Calculated properties

## AcBr2 (space group No. 164)
the learned potential PET-MAD, at its own relaxed structure and not DFT's results
MLIP-relaxed volume: 38.53 Å³/atom
E_f (MLIP energies, MLIP-relaxed geometries): -1.912 eV atom⁻¹
machine-learned force field energy above the hull of competing phases at MLFF-optimised geometries: 121 meV/atom

## Zr2Se3 (space group No. 160)
r²SCAN+D4 results
photon-energy span of the optically clear window above the lowest-lying plasmon mode: 0.11 eV
spectral width of the hyperbolic region: 0.00 eV
C* (CIE L*C*h): 2
CIELAB L*: 69
a* value: -2
yellowness (b*): 0.00

## NaCaCu2Sb4 (space group P4mm), wavelength: 633, thickness: 10
PBEsol results
reflectance difference between polarizations at 633 nm: 27 points

## NiAs-type MnSe (space group P63/mmc)
r2SCAN results
maximum local magnetic moment: 4.33 μ_B
spontaneous magnetization: 0.00 T
ferromagnetic stabilization energy relative to the lowest competing magnetic order: -179 meV per magnetic atom

## In2CuSe4 (space group No. 82)
r²SCAN+rVV10, from the optical spectrum results
conduction-electron plasma energy: 2.58 eV

## CdHg2PdLi4 (space group No. 139)
r2SCAN results
mean atomic volume: 16 Å³/atom

## Sr2RuRh4B4 (space group Fmmm)
anisotropic Eliashberg theory in r²SCAN results
Tc (anisotropic Eliashberg, r2SCAN): 10.2 K

## antiperovskite La3InN (space group Pm-3m)
r2SCAN results
crystallographic density Dx: 6.67 g/cm3
energy of cohesion: 4.83 eV atom⁻¹
total DOS at the Fermi energy: 0.44 per eV per atom
experimental value: density 6.821 g/cm³ (cubic, calculated from X-ray lattice parameter)

## Tl4OF2 (space group No. 12)
r2SCAN results
electronic dielectric constant: 6.72

## Al2YSi2 (space group No. 164)
linear response in PBEsol results
electron-phonon mass enhancement parameter λ: 0.26

## ZnSi5P4 (space group No. 87), wavelength: 532, thickness: 10
PBEsol results
minimum ħω_p over polarizations: 6.04 eV
reflectance R at λ = 532 nm: 76 %
plasmonic quality factor −ε1/ε2 at 532 nm: 0.74
CIELAB L*: 90
a* value: -2
yellowness (b*): 2

## Lu2B (space group No. 164)
r2SCAN results
crystallographic density Dx: 10.21 g/cm3
signed distance to the hull of all other phases (positive above): 68 meV/atom
energy of cohesion: 5.27 eV atom⁻¹
total DOS at the Fermi energy: 0.58 per eV per atom

## InMg (space group No. 123)
PBEsol results
isochoric thermal pressure coefficient γV at room temperature calculated with PBEsol: 3.45 MPa/K

## ZnLu2Se4 (space group No. 227)
r²SCAN+rVV10 results
enthalpy of formation: -1.7 eV atom⁻¹

## CsMgCl3 (space group P63/mmc), gap: G0W0
the Bethe-Salpeter equation (on r²SCAN's bands, from G0W0's gap) results
theoretical lowest dipole-allowed excitonic transition energy (using the G_0W_0 gap): 8.01 eV

## monoclinic aluminum niobate
r²SCAN+rVV10 results
enthalpy of formation: -3.1 eV atom⁻¹

## α-thorium dicarbide
r2SCAN results
mean atomic volume: 16 Å³/atom
experimental value: volume 14.69 Å³/atom (diffraction)

## ThBiTe (space group No. 129)
r²SCAN, from the optical spectrum results
conduction-electron plasma energy: 4.35 eV

## InCdMgLi (space group No. 31)
r2SCAN results
enthalpy of formation: -0.2 eV atom⁻¹

## BeZr2B3 (space group No. 25)
isotropic Eliashberg theory in PBEsol results
isotropic Eliashberg Tc: 0.0 K

## IrZr12Sb3 (space group No. 1)
r2SCAN results
enthalpy of formation: -0.6 eV atom⁻¹

## ordered Hf0.5Ti0.5Os (space group No. 225)
r2SCAN results
enthalpy of formation: -0.7 eV atom⁻¹

## YB3O6 (yttrium metaborate) (space group No. 188)
r²SCAN, of the electrons alone, at long wavelengths results
refr. index: 1.499
birefringence magnitude: 0.019

## Hg2PCl2 (space group No. 12)
r²SCAN+rVV10 results
enthalpy of formation: -0.6 eV atom⁻¹